| Compound | Space group | Case | Functional | Remark | Result | measured |
|---|---|---|---|---|---|---|
| Ba2Ca2Cu3HgO8 | P4/mmm | +0.5% biaxial strain in the (001) plane | PBE+D3 | doubtful: the average over energy may be far from the value at the Fermi level itself, and can even change the other way | density of electronic states g(E) within roughly 0.4 eV on either side of the Fermi level 0.147 states/eV per atom | - |
| Na3Mn2Ag2O6 | P-31m | - | r2SCAN meta-GGA | - | net magnetic moment μ 0.0 Bohr magnetons per atom | - |
| MgSe4Zn3 | Cm | - | vdW-DF2 | - | orientationally averaged effective hole mass (harmonic average) 0.266 m0; polycrystalline shear modulus in the Voigt-Reuss-Hill approximation 20.80 GPa; Young's modulus (Voigt–Reuss–Hill average) 54.54 GPa; polycrystalline Poisson's ratio ν (Hill average) 0.311; polycrystalline longitudinal sound velocity 4.259 km/s | - |
| Cd3SeTe2 | Imm2 | -0.75% biaxial strain in the (010) plane | r2SCAN meta-GGA | - | average volume per atom 33 Å³ per atom | - |
| B6N5P | Cm | +1.6% biaxial strain in the (001) plane | rev-vdW-DF2 | - | cell parameter a 13.35 Å; lattice parameter b 2.616 Å; c lattice constant 8.125 Å; calculated density 2.133 g/cm^3; average nearest-neighbour interatomic distance 1.492 Å; shortest bond length from B to its first coordination sphere 1.421 Å | - |
| ramsdellite manganese dioxide | Pnma | - | GGA-PBE | - | maximum distance from O to its first-shell neighbors 1.926 Å | - |
| HfO6Pb2Ti | P4mm | +0.8% biaxial strain in the (110) plane | MACE-MPA-0 (machine-learned potential) | - | average volume per atom 14 Å³ per atom | - |
| AlNZr2 MAX phase | - | +2.4% biaxial strain in the (0001) plane, other dimensions held | PET-MAD-S 1.6 (machine-learned potential) | - | E_strain 18.32 meV/atom; mean biaxial stress (tension positive) 7.034 GPa | - |
| MoSeTe | P63mc | +1.6% biaxial strain in the (0001) plane | PBEsol0 | - | calculated band-gap energy 1.6 eV | - |
| HfO2 (hafnia) | P42/nmc | -2% uniaxial strain along [001] | HSE06@PBE | - | calculated direct gap Eg,dir 6.379 eV | unstrained HfO2 (monoclinic, P21/c): smallest direct gap = 5.61 eV (powder, 300 K, diffuse reflectance) |
| Re6SiGeC2 | P4/mmm | - | PET-OMat-S (machine-learned potential) | - | formation enthalpy 0.5 eV atom⁻¹ | - |
| FeS4Sb | Cm | +2.25% shear strain between [010] and [001] | DFT-LDA | - | density of electronic states g(E) within roughly 0.4 eV on either side of the Fermi level 0.779 states/eV per atom; largest atomic spin magnetic moment 1.639 Bohr magnetons | - |